Compound	Symmetry	Case	observed	Theory	Remark	Result
trigonal Ga2Ge2Te5	P-3m1	-	-	LDA	-	DOS near EF (about ±0.2 eV) 0.437 states/eV per atom
cubic Hg2RhMn	Fm-3m	pressurized to 3 GPa	-	PBE	-	net spin moment 0.93 μB/atom
hexagonal HfSiC2	P63mc	-	-	PET-MAD-S 1.6 (machine-learned potential)	-	isotropic shear modulus μ (Hill approximation) 70.91 GPa; VRH Young's modulus 185.5 GPa; single-crystal elastic constant C11 280.3 GPa; single-crystal elastic constant C12 95.55 GPa; single-crystal elastic constant C13 89.85 GPa; single-crystal elastic constant C33 343.9 GPa
zinc-blende GaSb	-	-	highest zone-centre phonon = 225.6 cm⁻¹ (zinc blende, Raman scattering)	r2SCAN	without LO-TO splitting	highest-frequency Γ mode without LO–TO splitting 223 cm-1
orthorhombic WNb	Cmmm	-	-	rSCAN	doubtful: it includes the strain energy of another functional's geometry	heat of formation -0.04 eV/atom
hexagonal Mo7WN8	P-6m2	-1% axial strain in the [1-100] direction	-	PBEsol	-	a-axis lattice constant 2.814 Å; unit-cell edge length c 22.68 Å; density ρ 10.26 g/cm3; nearest-neighbor distance averaged over all atoms 2.136 Å; shortest Mo nearest-neighbour distance 2.121 Å; largest Mo–ligand distance in the first coordination shell 2.226 Å
tetragonal Ti2PbSrO6	P4mm	in the CaPbTi2O6 lattice	-	PBEsol	-	computed minimum direct energy gap 2.147 eV
monoclinic Ni2PdPtSi4	Pm	+1.6% equibiaxial strain in (001), other strain components zero	-	PET-OMat-S (machine-learned potential)	-	elastic strain energy 7.363 meV/atom; average of the two in-plane principal stresses (tension taken as positive) 5.127 GPa
tetragonal Sn2PbBaO6	I4mm	-	-	PBEsol	doubtful	mean clamped-ion dielectric constant 5.357; long-wavelength index of refraction (isotropic average) 2.314
trigonal SbBN2	P3m1	in the AlBN2 lattice	-	r²SCAN+rVV10	-	DOS near EF (about ±0.4 eV) 0.111 states/eV per atom
GeSSe	-	isolated sheet, in the SnSSe lattice	-	HSE03	-	valence band maximum below the vacuum level 6.64 eV
tetragonal VGdO4	I41/amd	+1% biaxial strain parallel to (110)	unstrained VGdO4 (I41/amd): density = 5.47 g/cm³ (single crystal); unstrained VGdO4 (zircon type, I41/amd): a = 7.211, c = 6.35 Å (X-ray diffraction)	PBE	-	a-axis lattice constant 7.268 Å; unit-cell edge length c 6.441 Å; density ρ 5.315 g/cm3; nearest-neighbor distance averaged over all atoms 1.832 Å; shortest V nearest-neighbour distance 1.726 Å; largest V–ligand distance in the first coordination shell 1.726 Å
tetragonal AgTe2Se	I4/mmm	-	-	LDA	-	computed VBM–CBM gap 0.00 eV
trigonal Hg4S3Se	P3m1	-	-	r2SCAN	-	mean atomic volume 26.9 A^3/atom
CaCoO2	P4/mmm	-2% uniaxial strain along [100]	-	PBE	-	net spin moment 0.45 μB/atom
CaHf4O8	R-3m	-	-	PBEsol	-	DOS near EF (about ±0.4 eV) 0.296 states/eV per atom
orthorhombic PtCo3Fe2	Cmmm	-3% equibiaxial strain in (001), other strain components zero	-	PET-OMat-S (machine-learned potential)	-	elastic strain energy 26.80 meV/atom; average of the two in-plane principal stresses (tension taken as positive) -11.23 GPa
cubic AlIn3N4	P-43m	-	-	mBJ	-	computed VBM–CBM gap 1.46 eV
trigonal Al2LaYO6	P-3m1	-	-	SevenNet-0+D3(BJ) (machine-learned potential)	without LO-TO splitting	highest-frequency Γ mode without LO–TO splitting 871 cm-1
rhombohedral Ga2SeS	R3m	-	-	PBE+D3(BJ)	-	density ρ 4.544 g/cm3; nearest-neighbor distance averaged over all atoms 2.407 Å; a-axis lattice constant 3.682 Å; unit-cell edge length c 46.78 Å; average Ga-site bond length (4 nearest neighbors) 2.418 Å
monoclinic MnCrP2S6	C2	+1% biaxial strain parallel to (001)	-	rev-vdW-DF2	-	mean atomic volume 19.1 A^3/atom
orthorhombic Ta2F	Fmmm	-	-	PBEsol	-	mean atomic volume 15.7 A^3/atom
tetragonal ZrAl2CaO6	P4/mmm	in the PbAl2ZrO6 lattice	-	PBEsol	-	nearest-neighbor distance averaged over all atoms 1.993 Å; average Ca-site bond length (12 nearest neighbors) 2.729 Å
InAlPAs	P3m1	-	-	PBE+D3	-	K0 65 GPa